DFT results

At the revM11 level, Ba$_3$CdO$_4$ in Cmmm shows a calculated energy gap of 8.11 eV.
At the DFT-PBEsol level, AgLuS2 in R-3m (remark: without LO-TO splitting) shows an ω$_{max}$(Γ) of 281 cm^-1.
According to DFT-PBEsol, PtHgF₆ in R3̄ (remark: doubtful) has an orientationally averaged effective hole mass (harmonic average) of 3.086 m_0.
At the vdW-DF-cx level, Fe$_4$Pt$_3$Ni in I4/mmm shows a magnetization M of 1.62 μB per atom.
At the rVV10 level, BTe$_3$O$_3$F$_{15}$ in P6$_3$/m ((0001) biaxial strain, ε = -1.5%) shows an average electron effective mass of 1.11 m_0.
At the HSE12s level, Rh$_7$Au in Fm$\bar{3}$m shows a density of states within about 0.2 eV of the Fermi energy of 1.035 states/eV per atom, a G$_H$ of 118.3 GPa, a Young's modulus (Voigt–Reuss–Hill average) of 309.5 GPa, an elastic stiffness coefficient c$_{11}$ of 404.2 GPa, an elastic stiffness coefficient c$_{12}$ of 199.9 GPa and an elastic stiffness coefficient c$_{44}$ of 130.6 GPa.
According to r2SCAN+SOC, BaTaP2 in R-3m has a ΔE$_f$ of -0.91 eV/atom.
At the SevenNet-0+D3(BJ) (machine-learned potential) level, ZnCdSbN$_3$ in Cm (remark: without LO-TO splitting) shows an ω$_{max}$(Γ) of 727 cm^-1.
According to SevenNet-l3i5 (machine-learned potential), Fe2Ru4InGa in P4/mmm has a bulk elastic modulus of 194 GPa.
According to hybrid DFT (HSE06), Be$_2$SnPbAs$_4$ in I$\bar{4}$ (P = 4 GPa) has a relative volume change of -5.275 %.
At the CAM-B3LYP level, C$_9$H$_8$BrNTe in P$\bar{1}$ shows a calculated energy gap of 4.31 eV.
At the DFT (r2SCAN) level, KH$_2$PO$_3$Se in Cm shows a density of 2.783 g cm⁻³, an average nearest-neighbor distance of 1.525 Å, a lattice parameter along the a axis of 6.539 Å, a cell length b of 6.362 Å, a unit cell dimension c of 6.054 Å and a β (conventional cell) of 109.4 °.
According to rMS-RPBEl, copper sulphate in I$\bar{4}$ (at the lattice parameters of AgSO$_4$) (remark: doubtful: it relaxed to a cell whose proportions differ from the given one's by over 8%) has a maximum site-projected spin moment of 0.702 μ_B. When unstrained CuSO4 (Pnma) is measured, the ordered moment is 1 μB (for Cu, roughly, by neutron diffraction).
According to r2SCAN+D3(BJ), TiPt$_2$Se$_3$Te$_3$ in P31m has a calculated minimum direct energy gap of 0.215 eV.
At the DFT-PBEsol level, n = 2 Ruddlesden–Popper Sr$_3$Ti$_2$O$_7$ ((110) biaxial strain, ε = -3%) shows an orientationally averaged effective hole mass (harmonic average) of 1.358 m_0, a total energy per atom referenced to zero strain of 24.67 meV/atom and a direction-averaged in-plane stress σ$_{ip}$ (positive for tension) of -10.59 GPa.
According to hybrid DFT (HSE06), V$_{10}$Ru in C2/m ((001) biaxial strain, ε = -2%) has a density of states within about 0.4 eV of the Fermi energy of 0.896 states/eV per atom, a total energy per atom referenced to zero strain of 4.974 meV/atom and a direction-averaged in-plane stress σ$_{ip}$ (positive for tension) of -2.999 GPa.